According to r2SCAN meta-GGA, TiCo6Ge6 in P6/mmm has a volume of 12.6 Å³ per atom. According to r2SCAN meta-GGA, alpha-CrCdO4 has a volume of 14.3 Å³ per atom. Experimentally, it has a volume of 14.29 Å³/atom (diffraction).